First-principles data

Compound & Space group & Case & experiment & Functional & Remark & Net moment [μB/atom] \\
\hline
Nb$_5$Co$_{11}$ & P4mm & - & - & DFT (PBEsol) & - & 0.2 \\
IrFeCTe & Pmn21 & - & - & HSE06 hybrid DFT & - & 0.0 \\
Co6PtNi & P-6m2 & - & - & BLYP & - & 1.4 \\
TiVO$_4$ & Cmmm & -2.4% biaxial strain in the (100) plane, other dimensions held & - & DFT (PBEsol) & - & 0.2 \\
CoRhAl$_2$ & P4/mmm & - & - & DFT (PBEsol) & - & 0.0 \\
Cr$_3$PtSeTe$_3$ & P3m1 & - & - & revTPSS & - & 1.2 \\
L12 Pd3Fe & Pm-3m & - & saturation moment per atom = 1.09 μB (Cu3Au type, 0 K, ordered state) & DFT-LDA & - & 1.1 \\
cubic LaMnO$_3$ & - & at 6 GPa & - & DFT-LDA & - & 0.7 \\
HfO$_{6}$RuSr$_{2}$ & C2/m & (001) in-plane biaxial strain of +1% & - & DFT (PBE) & - & 0.2 \\
Li$_4$MoFe$_3$P$_4$ & Amm2 & -1% biaxial strain in the (100) plane & - & DFT (PBE) & - & 0.2 \\
scheelite-type YCrO$_4$ & - & -1% biaxial strain in the (001) plane & - & DFT (PBE) & - & 0.2 \\
RbCuMnS$_2$ & I$\bar{4}$m2 & - & - & DFT (PBEsol) & - & 1.0 \\
Sb$_2$RuFeO$_6$ & Pmm2 & - & - & DFT (PBEsol) & doubtful & 0.3 \\
Cs$_3$MnO$_3$ & P2$_1$/c & - & - & r2SCAN meta-GGA & - & 0.0 \\
L10 FePd & - & - & FePd (alloy, Fm-3m): saturation moment per atom = 1.685 μB (magnetic induction) & DFT (PBEsol) & - & 1.6 \\
NiPdGe$_2$Co$_4$O$_8$ & C2/m & - & - & DFT (PBE) & - & 0.0 \\